Calculated properties

When Zn2HgBiI3 [Pm] is calculated with r²SCAN+SOC, the volume is 39.7 Å³ per atom. When Pt2Cl5F3 [Cm] is calculated with PBE0, the volume is 19.8 Å³ per atom. We ran PET-OMat-S+D3(BJ) (machine-learned potential) on cubic ZnO2 (+1% biaxial strain in the (110) plane) and found that its volume is 10.0 Å³ per atom. When InBiS3 [Cmc2_1] is calculated with optB88-vdW, the volume is 25.6 Å³ per atom. We ran SevenNet-l3i5+D3(BJ) (machine-learned potential) on In2Ga4PAs5 [P3m1] and found that its volume is 24.3 Å³ per atom. We ran PBEsol on anatase-type TaNO (+0.75% biaxial strain in the (001) plane) and found that its volume is 13.1 Å³ per atom. Experiment gives unstrained TaNO (P21/c) a volume of 10.76 Å³/atom (diffraction). When KGaPo2 [I4/mcm] is calculated with HSE06, the volume is 35.2 Å³ per atom. When SrInP [P3m1] is calculated with r²SCAN, the volume is 28.6 Å³ per atom. We ran vdW-DF2 on TaNi2Si2 [I4/mmm] and found that its volume is 13.7 Å³ per atom. We ran EAM (force field) on CuTaAl6 [P4/mmm] and found that its volume is 16.0 Å³ per atom. When ScZrNi2 [P4/mmm] is calculated with HISS+SOC, the volume is 16.2 Å³ per atom. When FeNi3Al4 [P4/mmm] is calculated with r²SCAN, the volume is 11.7 Å³ per atom. When CSe2 [Cmce] is calculated with rVV10 (remark: doubtful: two programs disagree under rVV10), the volume is 27.9 Å³ per atom. We ran MACE-MPA-0 (machine-learned potential) on Ti3InB4 [Pmmm] and found that its volume is 11.0 Å³ per atom. We ran PET-OMat-S (machine-learned potential) on Mg3BN3 [P4/mmm] (+1.2% uniaxial strain along [001]) and found that its volume is 11.0 Å³ per atom. Experiment gives unstrained Mg3BN3 (P63/mmc) a volume of 12.46 Å³/atom (diffraction). We ran r²SCAN on NbNiCuAl [F-43m] and found that its volume is 13.5 Å³ per atom. When Ni4GaAs3 [P-6m2] is calculated with r²SCAN, the volume is 14.0 Å³ per atom. We ran r²SCAN on Ta3Mo2 [R-3m] and found that its volume is 16.9 Å³ per atom. When NbW [Cmmm] is calculated with HSE06, the volume is 16.6 Å³ per atom. When Sn2CSi5 [Cmm2] is calculated with MS0, the volume is 20.4 Å³ per atom. We ran PET-OMat-S (machine-learned potential) on ZnO [P3m1] (+1.2% biaxial strain in the (0001) plane) and found that its volume is 12.6 Å³ per atom. In the lab, unstrained ZnO (P63mc) shows a volume of 11.80 Å³/atom (diffraction). We ran PBEsol on CaZn3O4 [R-3m] and found that its volume is 10.6 Å³ per atom. We ran WC on AuGa [I41/amd] and found that its volume is 17.2 Å³ per atom. Measurements on AuGa (Pnma) find a volume of 17.14 Å³/atom (diffraction). When Sc3Co6CdIn2 [C2/m] is calculated with r²SCAN, the volume is 14.6 Å³ per atom. When BaAuPb3 [I4mm] is calculated with LDA, the volume is 30.0 Å³ per atom. When ordered In0.25Ga0.75P0.5Sb0.5 [Pm] (-3% uniaxial strain along [100]) is calculated with r²SCAN+SOC, the volume is 25.1 Å³ per atom. We ran r²SCAN on ZrTiZnGa [I-4m2] and found that its volume is 16.9 Å³ per atom. When In2GaAsPSb [Cm] is calculated with SOGGA, the volume is 26.9 Å³ per atom. We ran rVV10+U on SrNiZnAl2 [I4mm] and found that its volume is 19.7 Å³ per atom. When Mg3ZnO4 [P-6m2] is calculated with PBEsol, the volume is 11.1 Å³ per atom. When Zn2SnSiAs4 [I-42m] (+0.8% biaxial strain in the (001) plane) is calculated with PBEsol, the volume is 23.2 Å³ per atom. When ordered Cd0.5Hg0.5Se0.25S0.5Te0.25 [Pm] (+2% uniaxial strain along [010]) is calculated with SevenNet-l3i5 (machine-learned potential), the volume is 30.0 Å³ per atom.